Simulation summary

| compound | space group | system | method | remark | result | measured |
|---|---|---|---|---|---|---|
| BaSrZrRuO6 | Pmmm | - | PBEsol | doubtful | density of states N(E) averaged over approximately EF ± 0.2 eV 0.411 states/eV per atom; degree of spin polarisation around EF 2.86 %; largest single-site spin moment (m_max) 0.724 μB | - |
| TiPdSi | F222, orthorhombic | - | revPBE | - | density of states N(E) averaged over approximately EF ± 0.2 eV 0.851 states/eV per atom | - |
| HgSnAsBi | R3m, rhombohedral | - | PBE | - | density of states N(E) averaged over approximately EF ± 0.2 eV 0.439 states/eV per atom | - |
| CaIn2SiGe | I4mm, tetragonal | keeping the EuIn2SiGe lattice | r2SCAN | - | density of states N(E) averaged over approximately EF ± 0.2 eV 0.364 states/eV per atom | - |
| L21 TiFe2Sn | - | -0.5% (001) biaxial strain | PBE | doubtful | density of states N(E) averaged over approximately EF ± 0.2 eV 0.127 states/eV per atom | - |
| rock-salt LaAs | Fm-3m, cubic | +1% uniaxial deformation along [111] | WC | doubtful | density of states N(E) averaged over approximately EF ± 0.2 eV 0.112 states/eV per atom | - |
| Ge2Hf3C3Sn2 | R3m, rhombohedral | - | LDA | - | density of states N(E) averaged over approximately EF ± 0.2 eV 0.300 states/eV per atom | - |
| IrSi2 | Fm-3m, cubic | +2.4% uniaxial deformation along [001] | rSCAN | - | density of states N(E) averaged over approximately EF ± 0.2 eV 0.320 states/eV per atom; ⟨vF⟩ 8.474 10⁵ m/s | - |
| MoTiTe4 | P-6m2, hexagonal | - | r2SCAN | - | density of states N(E) averaged over approximately EF ± 0.2 eV 0.229 states/eV per atom | - |
| TiWSi2 | Pmm2, orthorhombic | - | PBE | - | density of states N(E) averaged over approximately EF ± 0.2 eV 0.418 states/eV per atom; ⟨vF⟩ 5.758 10⁵ m/s | - |
| MgSiSb2 | P3m1, trigonal | - | LDA | - | density of states N(E) averaged over approximately EF ± 0.2 eV 0.415 states/eV per atom; ⟨vF⟩ 3.317 10⁵ m/s | - |
| CaZn2Cu3 | Cmmm, orthorhombic | - | revPBE | doubtful: the k-mesh, or the interpolation on it, may be too coarse | density of states N(E) averaged over approximately EF ± 0.2 eV 0.458 states/eV per atom | - |
| KLaPbNbO6 | F-43m, cubic | at a pressure of 2.5 GPa | PBEsol | doubtful | density of states N(E) averaged over approximately EF ± 0.2 eV 0.336 states/eV per atom | - |
| IrMoO5 | Amm2, orthorhombic | - | r2SCAN | - | density of states N(E) averaged over approximately EF ± 0.2 eV 0.242 states/eV per atom | - |
| TaNbC2 | P-6m2 | - | PBE | - | density of states N(E) averaged over approximately EF ± 0.2 eV 0.457 states/eV per atom; ⟨vF⟩ 5.808 10⁵ m/s | - |
| ZrSnTe4 | - | ultrathin sheet, in-plane εxx = εyy = -1% | PBEsol | doubtful | density of states N(E) averaged over approximately EF ± 0.2 eV 0.353 states/eV per atom | - |
| RuCoCu2 | Fm-3m, cubic | - | PBE | - | density of states N(E) averaged over approximately EF ± 0.2 eV 1.061 states/eV per atom; ⟨vF⟩ 2.530 10⁵ m/s; degree of spin polarisation around EF -42.56 %; largest single-site spin moment (m_max) 1.773 μB; direction-averaged Drude plasma frequency 4.326 eV; direction-averaged ρλ 8.893 10⁻¹⁶ Ω m² | - |
| Y2BiP3 | P-6m2 | - | PBE | doubtful | density of states N(E) averaged over approximately EF ± 0.2 eV 0.154 states/eV per atom | - |
| Hf2AlTiC4 | Pmmm | +1% uniaxial strain along [100], other dimensions held | BLYP | - | density of states N(E) averaged over approximately EF ± 0.2 eV 0.334 states/eV per atom | - |
| CuIn2Te4 | I-4, tetragonal | +2% (100) biaxial strain | PBEsol | - | density of states N(E) averaged over approximately EF ± 0.2 eV 0.529 states/eV per atom; energy difference ΔE with respect to the unstrained lattice 2.276 meV per atom; average in-plane stress (σxx + σyy)/2 (tensile > 0) 0.648 GPa | - |
| Ru3Ir5 | Amm2, orthorhombic | - | LAK | doubtful: the k-mesh, or the interpolation on it, may be too coarse | density of states N(E) averaged over approximately EF ± 0.2 eV 0.931 states/eV per atom | - |
| Pd4InBi | P-6m2 | at 8 GPa | WC | - | density of states N(E) averaged over approximately EF ± 0.2 eV 0.475 states/eV per atom | - |
| CoPd | P-6m2, hexagonal | - | rSCAN | - | density of states N(E) averaged over approximately EF ± 0.2 eV 0.886 states/eV per atom; ⟨vF⟩ 3.813 10⁵ m/s; degree of spin polarisation around EF -71.98 %; largest single-site spin moment (m_max) 2.129 μB | Co0.5Pd0.5 (alloy, Fm-3m): ordered moment 1.97 μB (for Co, magnetic diffuse neutron scattering) |
| Hf2ZrTiN4 | C2/m, monoclinic | - | LDA | - | density of states N(E) averaged over approximately EF ± 0.2 eV 0.362 states/eV per atom | - |
| PtCu3Sn4 | P2/m, monoclinic | biaxially strained by +2% in the (010) plane, cell otherwise fixed | r2SCAN+SOC | - | density of states N(E) averaged over approximately EF ± 0.2 eV 0.364 states/eV per atom | - |
| Zr2AlN MAX phase | - | +2% (0001) biaxial strain | WC | - | density of states N(E) averaged over approximately EF ± 0.2 eV 0.395 states/eV per atom | - |
| MoCoSi | P-62m, hexagonal | - | LDA | - | density of states N(E) averaged over approximately EF ± 0.2 eV 1.136 states/eV per atom | - |
| HfTi3Si2Ge2 | Pm | -1.2% uniaxial strain along [100] | r2SCAN | - | density of states N(E) averaged over approximately EF ± 0.2 eV 0.260 states/eV per atom; energy difference ΔE with respect to the unstrained lattice 1.896 meV per atom; longitudinal stress in uniaxial tension (+) or compression (−) -3.194 GPa | - |
| Ag3Sb3Bi2 | Pm, monoclinic | at a pressure of 1.5 GPa | LDA | - | density of states N(E) averaged over approximately EF ± 0.2 eV 0.393 states/eV per atom | - |
| Tl4AsF | R-3m, rhombohedral | +1% uniaxial deformation along [11-20] | PBEsol | doubtful | density of states N(E) averaged over approximately EF ± 0.2 eV 0.369 states/eV per atom | - |
| MoReS4 | P-6m2, hexagonal | at a pressure of 6 GPa | vdW-DF-C09 | - | density of states N(E) averaged over approximately EF ± 0.2 eV 0.464 states/eV per atom | - |
| IrRhPd2 | C2/m | -2% uniaxial strain along [001] | LDA | - | density of states N(E) averaged over approximately EF ± 0.2 eV 1.437 states/eV per atom; ⟨vF⟩ 3.456 10⁵ m/s | - |